Computed values

crystal	symmetry	system	theory	remark	result	measured
Rb4PtC16Cl6	Cm	-	r²SCAN+rVV10	-	formation energy per atom -0.73 eV atom⁻¹	-
Fe3As2P4	Pnnm	-	r2SCAN	-	volumetric mass density 6.09 g cm⁻³; formation energy with respect to competing phases 38 meV/atom; cohesion energy 4.00 eV atom⁻¹	-
YBiTeSe2	R3m	-	r²SCAN+rVV10	-	formation energy per atom -1.23 eV atom⁻¹	-
Mn2Co2Si	I41md	-	r²SCAN+rVV10	-	V/N 11.5 Å3/atom	-
BaTaS3	P63/mmc	-	r2SCAN	-	formation energy per atom -1.75 eV atom⁻¹	-
Li5Ti4Ni5Al6	I-4m2	-	PBE	-	formation energy per atom -0.45 eV atom⁻¹	-
Cs3MnFeS4	P1	-	PBE	-	volumetric mass density 3.41 g cm⁻³; cohesion energy 3.56 eV atom⁻¹	-
BaLuCuS3	Cmcm	-	PBE	-	V/N 22.7 Å3/atom	-
post-perovskite calcium iridate	-	-	PBE	-	V/N 11.6 Å3/atom	volume = 11.34 Å³/atom (298 K, diffraction)
Sr2Ca2Mn3O9	Imm2	-	PBE+U	-	maximum atomic magnetic moment μ_max 4.11 Bohr magnetons; spontaneous magnetization 0.00 T; energy change from FM to the most stable non-FM ordering -67 meV per magnetic atom	-
Ti2Fe5	P6/mmm	double counting: fixed, kelvin: 600	PBEsol+DMFT at 600 K with a fixed double counting	-	magnetic-ion contribution to the states at the poorer edge of the DMFT gap (0 if there is no gap or a wide band sets it) 0.0 %	-
K2PdBi2	Cmcm	-	r²SCAN+rVV10	-	bulk modulus K 20 GPa	-
SrRh2Sb2	P3221	-	PBEsol	-	computed band gap Eg 0.00 eV	-
LiBe3O3F	R-3m	-	HSE06	-	computed smallest direct band-gap energy Eg,dir 9.57 eV	-
calcium sulfide	F-43m	-	r²SCAN+rVV10	-	formation energy per atom -2.13 eV atom⁻¹	CaS (B1, Fm-3m): formation enthalpy = -478.3 kJ/mol (298 K)
erbium chloride	C2/m	-	HSE06	4f levels left out	computed band gap Eg 5.97 eV	-
Ba2AgFeO6	Fm-3m	-	r²SCAN+U	-	formation energy per atom -1.74 eV atom⁻¹	-
MnPtO4	I41md	transition: Néel	r²SCAN fit to orders	-	Curie-Weiss temperature from energy mapping -189 K	-
Ba2Nb3O9	P4/mmm	-	r2SCAN	-	V/N 14.1 Å3/atom	-
Li7CuO3(O2)4	Cm	-	PBE	-	volumetric mass density 2.58 g cm⁻³; formation energy with respect to competing phases 65 meV/atom; cohesion energy 3.66 eV atom⁻¹; density of states at the Fermi level 0.29 per eV per atom	-
RbI3	Pnma	-	HSE06	-	computed band gap Eg 2.58 eV	-
GdYI6	R-3	-	r²SCAN+rVV10	-	volumetric mass density 5.09 g cm⁻³; formation energy with respect to competing phases 56 meV/atom; cohesion energy 3.72 eV atom⁻¹	-
CsKPt	Pnma	-	PBE	-	net magnetization 0.00 Bohr magnetons per atom	-
SiH3I	P21/c	-	r²SCAN+rVV10	-	formation energy per atom -0.12 eV atom⁻¹	-